First-principles data

AgSb2Sn (P4mm) by DFT-HSE06 → ΔHf 0.24 eV per atom
aluminum monoxycarbide (Al2CO) (P-4m2) by PET-OMat-S (machine-learned potential) → bulk modulus K 150 GPa
SnBi2Se2Te2 (R3m), under biaxial strain of +1.6% in the (0001) plane by GFN1-xTB (tight binding) → E(ε) − E(0) 2.616 meV per atom, mean in-plane normal stress in the tension-positive convention 0.978 GPa
Ga2SeTe2 (Imm2) by PET-MAD-S 1.6 (machine-learned potential) → bulk modulus K 26 GPa; vs experiment: Ga2SeTe2 (defect zincblende, semi-periodic 2D vacancy structures, F-43m): bulk modulus 40.5 GPa (powder, 300 K, high-pressure X-ray diffraction in diamond anvil cell)
BaCu2P2 (I4/mmm) by MACE-MPA-0 (machine-learned potential) → V/N 19.7 Å^3/atom
CaSn2Se3 (P-3m1) by DFT (LDA) (remark: without LO-TO splitting) → maximum zone-center phonon frequency (no LO-TO splitting) 214 1/cm
D022 vanadium trialuminide by TM → V/N 14.3 Å^3/atom
Rb2ZrClI3Br2 (Cm) by DFT-HSE06 → ΔHf -1.70 eV per atom
Ag3TaS3Te (R3m) by DFT-r2SCAN → ΔHf -0.53 eV per atom
InAlPAs (P-4m2) by r2SCAN+D3(BJ) → ΔHf -0.50 eV per atom
ScZr2Mg (I-4m2) by DFT-HSE06 → average DOS within approximately ±0.2 eV of the Fermi level 1.072 states/eV per atom, average vF 2.901 10⁵ m/s
FeAu3 (Pmmn), on the lattice of TaAu3 by DFT-PBEsol (remark: without LO-TO splitting) → maximum zone-center phonon frequency (no LO-TO splitting) 156 1/cm
HfRhP (P-62m) by MACE-MPA-0 (machine-learned potential) → bulk modulus K 186 GPa
Rb2CrF5 (P4/mmm), under biaxial strain of +1.5% in the (001) plane by r2SCAN+rVV10 → largest local magnetic moment (spin contribution) 2.525 Bohr magnetons
rock salt magnesium selenide (Fm-3m), -2.25% [111] uniaxial strain by DFT-r2SCAN → V/N 20.1 Å^3/atom
K5H4F (R-3m) by Hartree-Fock → calculated E_gap 11.17 eV
In2PSb (R3m) by DFT (LDA) (remark: without LO-TO splitting) → maximum zone-center phonon frequency (no LO-TO splitting) 305 1/cm
RbCaCO3F (P-6m2) by vdW-DF3-opt2 → electron effective mass 0.56 m₀
Au2InGaTe4 (P1) by rVV10 (remark: doubtful: the cell and its end members may not have kept one structure) → enthalpy of mixing ΔH_mix from the P1 end members AuGaTe2 and AuInTe2 -10.79 meV per atom
WPtMo2S8 (P-6m2) by rVV10 → calculated E_gap 0.00 eV
Au2CdZn (P4/mmm) by DFT-PBEsol → average DOS within approximately ±0.2 eV of the Fermi level 0.239 states/eV per atom
Ga3P2As (P3m1), -3% biaxial strain in the (0001) plane by DFT-r2SCAN → E(ε) − E(0) 25.05 meV per atom, mean in-plane normal stress in the tension-positive convention -6.578 GPa
TiCo2In (Fm-3m) by DFT-r2SCAN (remark: doubtful; without LO-TO splitting) → maximum zone-center phonon frequency (no LO-TO splitting) 232 1/cm
Ba2CdWO6 (I4/m) by DFT-r2SCAN → volumetric mass density 7.534 g/cm^3, mean nearest-neighbor separation 2.138 Å, cell length a 5.905 Å, lattice parameter c 8.431 Å, mean bond length between the Cd site and its 6 nearest neighbours 2.280 Å